With DFT (PBEsol), we obtain for ScIrCoGe in F4̄3m (using the ScIrCoSn cell parameters) a density of states within about 0.2 eV of the Fermi energy of 0.352 states/eV per atom, an avg. Fermi velocity vF of 4.430 10⁵ m/s, a spin polarization near the Fermi level of 85.57 %, a Hill shear modulus of 35.22 GPa, a Young's modulus E in the Hill approximation of 95.51 GPa and an elastic stiffness c11 of 152.2 GPa. Calculations on Sc2Ti2CdSb in I4mm with DFT (r2SCAN) yield a density of states within about 0.2 eV of the Fermi energy of 0.837 states/eV per atom, a spin polarization near the Fermi level of 24.69 % and a highest spin magnetic moment among all atomic sites of 1.067 μ_B. With TPSS, we obtain for TaTi₃ in I4/mmm a density of states within about 0.2 eV of the Fermi energy of 1.544 states/eV per atom and an avg. Fermi velocity vF of 3.063 10⁵ m/s. Calculations on MgSc₂GeO₆ in R3 (using the MgSc₂HfO₆ cell parameters) with MACE-MPA-0 (machine-learned potential) yield a Hill shear modulus of 68.26 GPa, a Young's modulus E in the Hill approximation of 168.0 GPa, an elastic stiffness c11 of 227.4 GPa, an elastic stiffness c12 of 81.99 GPa, an elastic stiffness c13 of 36.15 GPa and an elastic stiffness c33 of 186.6 GPa. With PET-MAD-S 1.6 (machine-learned potential), we obtain for RaSb₂O₆ in P3̄1m (+1.5% biaxial strain parallel to (0001)) a total energy per atom referenced to zero strain of 5.009 meV/atom and a mean in-plane normal stress in the tension-positive convention of 3.245 GPa. Calculations on RaMnSeO₆ in P312 (pressurized to 6 GPa) with HSEsol yield a calculated energy band gap of 3.23 eV. Calculations on KLa₂MnO₅ in Immm (↑↑↓ spin order) with hybrid DFT (HSE06) (remark: doubtful: the run may have ended in a false, metastable or unconverged electronic or spin state) yield a density of states within about 0.4 eV of the Fermi energy of 0.107 states/eV per atom, a spin polarization near the Fermi level of 99.47 %, a highest spin magnetic moment among all atomic sites of 3.469 μ_B and an energy relative to the solution from a ferromagnetic initial guess of 135.5 meV per Mn atom. With BEEF-vdW, we obtain for PtCu₆Al₇ in P2/m a formation energy of -0.27 eV per atom. Calculations on K3MgZn2P3O12 in C2 with hybrid DFT (HSE06) yield a calculated minimum direct energy gap of 6.190 eV. With rev-vdW-DF2, we obtain for Zr₂GePTe₂ in P4̄m2 (using the Zr₂GeAsTe₂ cell parameters) a density of states within about 0.2 eV of the Fermi energy of 0.334 states/eV per atom. Calculations on FeNi9Zn2 in P4/mmm (at 7.5 GPa) with DFT (PBEsol) yield a density of states within about 0.4 eV of the Fermi energy of 1.034 states/eV per atom, a spin polarization near the Fermi level of -30.60 % and a highest spin magnetic moment among all atomic sites of 2.562 μ_B. With MACE-MPA-0 (machine-learned potential), we obtain for Zr₆CSb in R3̄ a formation energy of -0.41 eV per atom. Calculations on CaAg₂C₂O₆ in P3̄ with r2SCAN+rVV10 yield a unit cell dimension a of 5.333 Å, a cell parameter along the c axis of 5.795 Å, a density of 4.372 g/cm^3 and a mean distance to the closest neighbouring atom of 1.570 Å. Calculations on Pb₂NiF₆ in P3̄m1 with PBEsol+U yield an elastic stiffness c33 of 160.7 GPa, an elastic stiffness c44 of 39.55 GPa, a highest spin magnetic moment among all atomic sites of 1.758 μ_B, a ν (Hill average) of 0.351, a longitudinal sound velocity vl (polycrystalline) of 4.123 km/s and an aggregate shear-wave velocity VS of 1.977 km/s. With DSH, we obtain for ZnGa₂SnO₆ in R3 (+3% strain along [112̄0], no Poisson relaxation) a calculated energy band gap of 4.41 eV. Calculations on C11b NbSi2 in I4/mmm with DFT (PBEsol) yield a V/N of 14.5 Å³ per atom. Measurements on NbSi2 (P6222) find a volume of 14.60 Å³/atom (diffraction).